compound  space group  case  experimental value  functional  remark  result
CdZnO2  P3m1  +4.5% biaxial strain in the (0001) plane  -  PET-MAD-S 1.6 (machine-learned potential)  without LO-TO splitting  top zone-centre optical mode 502 cm^-1
rhombohedral CsNaF<sub>2</sub>  R-3m, rhombohedral  -  -  PET-OMAD-S+D3(BJ) (machine-learned potential)  -  cell volume per atom 17.9 A^3/atom
hexagonal LiBaP  P-62m, hexagonal  biaxially strained by +2.4% in the (0001) plane  -  r2SCAN+SOC  -  energy relative to the unstrained structure 5.097 meV/atom; average of the two in-plane principal stresses (tension taken as positive) 1.267 GPa
monoclinic LaYNb<sub>2</sub>O<sub>8</sub>  C2, monoclinic  -  -  GGA-PBEsol  -  harmonic mean of the directional hole effective masses 1.798 m₀
matlockite (PbFCl)  P4/nmm, tetragonal  -  volume = 20.40 Å³/atom (diffraction)  GGA-PBEsol  -  cell volume per atom 19.8 A^3/atom
trigonal HfSi<sub>3</sub>C<sub>4</sub>  P3m1, trigonal  pressure: 5 GPa  -  GGA-PBE  doubtful  electron effective mass 0.81 m₀
monoclinic titanium orthosilicate  C2/m, monoclinic  -  -  r²SCAN  -  cell volume per atom 10.0 A^3/atom
orthorhombic CdZn<sub>2</sub>O<sub>3</sub>  Imm2, orthorhombic  -  -  PBE0@PBE  -  calculated lowest direct bandgap 2.388 eV
WMoN2  Imm2  +1% uniaxial strain along [010]  -  GGA-PBEsol  -  average DOS within approximately ±0.2 eV of the Fermi level 0.434 states/eV per atom; energy relative to the unstrained structure 2.104 meV/atom; stress along the uniaxial loading direction (positive for tension) 6.689 GPa
LiCuTi4S8  F-43m  -  -  GGA-PBE  -  cell volume per atom 18.3 A^3/atom
Be2GaN2Cl  P-6m2  -  -  GGA-PBE  without LO-TO splitting  top zone-centre optical mode 782 cm^-1
hexagonal CsBa<sub>2</sub>PBr<sub>2</sub>  P-6m2, hexagonal  -  -  PBE0  -  calculated lowest direct bandgap 2.694 eV
GeO2  P6422  on the lattice of TiO2  unstrained GeO2 (rutile, P42/mnm): band gap = 4.68 eV (10 K, optical absorption)  r2SCANh  -  calculated lowest direct bandgap 3.074 eV
tetragonal MoIrO<sub>6</sub>  P4/mmm, tetragonal  pressure: 5 GPa  -  GGA-PBE  -  DOS at the Fermi level 0.348 states/eV per atom
tetragonal Hf<sub>2</sub>VN<sub>3</sub>  I4/mmm, tetragonal  -  -  r²SCAN  doubtful  average DOS within approximately ±0.2 eV of the Fermi level 0.313 states/eV per atom
rhombohedral LiSbS<sub>2</sub>  R3m, rhombohedral  -  -  GGA-PBEsol  -  formation energy per atom -0.56 eV/atom
rhombohedral CoFe  R-3m, rhombohedral  -  Fe0.5Co0.5 (B2, Pm-3m): ordered moment = 3 μB (for Fe, ordered alloy, approximate value, polarised neutron diffraction)  optB88-vdW  -  average DOS within approximately ±0.2 eV of the Fermi level 1.203 states/eV per atom; mean Fermi speed 2.786 10⁵ m/s; spin polarisation near the Fermi level -46.58 %; highest spin moment of any atom 2.429 μB; structural energy difference relative to the Amm2 form 60.45 meV/atom
rhombohedral GeSi<sub>2</sub>N<sub>4</sub>  R3m, rhombohedral  [1-100] axis strained uniaxially by +1.2%  -  HSE06@PBE  -  calculated lowest direct bandgap 3.718 eV
CrMnP2  P-3m1  -  -  PET-OMat-S (machine-learned potential)  -  formation energy per atom -0.50 eV/atom
hexagonal caesium manganese fluoride  -  -  -  PBE+U  -  formation energy per atom -3.01 eV/atom
AuGaSeTe  P-6m2  -  -  PBE+D3  -  formation energy per atom -0.04 eV/atom
cubic Cs<sub>2</sub>OsBr<sub>6</sub>  Fm-3m, cubic  -  -  GGA-PBEsol  without LO-TO splitting  top zone-centre optical mode 218 cm^-1
monoclinic Nb<sub>3</sub>PtSi<sub>4</sub>  Pm, monoclinic  -  -  r²SCAN  -  average DOS within approximately ±0.2 eV of the Fermi level 0.449 states/eV per atom
wurtzite ZnSe  P63mc  +3% biaxial strain in the (0001) plane, other dimensions held  -  Stillinger-Weber (force field)  -  min. optical phonon freq. at Γ (imag. as negative) 79.82 cm^-1
tetragonal hafnium silicon telluride  P4/nmm, tetragonal  [110] axis strained uniaxially by +3%  -  DFT-LDA  doubtful  average DOS within approximately ±0.2 eV of the Fermi level 0.133 states/eV per atom
trigonal CaGeP<sub>2</sub>  P3m1, trigonal  -  -  GGA-PBEsol  -  cell volume per atom 25.7 A^3/atom
monoclinic WTi<sub>3</sub>O<sub>8</sub>  C2/m, monoclinic  biaxially strained by +1% in the (001) plane  -  GGA-PBEsol  doubtful  cell volume per atom 10.7 A^3/atom
tungsten(IV) telluride  -  atomically thin sheet, ε<sub>biax</sub> = +3% in plane  -  r²SCAN  -  calculated bandgap 0.85 eV
cubic In<sub>4</sub>As<sub>3</sub>P  P-43m, cubic  [001] axis strained uniaxially by +0.75%  -  GGA-PBE  -  cell volume per atom 28.7 A^3/atom
tetragonal Li<sub>2</sub>CoMnO<sub>4</sub>  I-4m2, tetragonal  -  -  PW91  -  formation energy per atom -1.73 eV/atom
monoclinic YSc<sub>4</sub>In<sub>3</sub>N<sub>8</sub>  Pm, monoclinic  biaxially strained by -2% in the (001) plane  -  revPBE  -  calculated lowest direct bandgap 1.128 eV
monoclinic WMo<sub>3</sub>S<sub>4</sub>Te<sub>4</sub>  Pm, monoclinic  biaxially strained by +1.5% in the (001) plane  -  r2SCAN+D3(BJ)  -  distance from W to its farthest first-shell neighbor 2.859 Å; relative change in the (001) interplanar spacing -1.663 %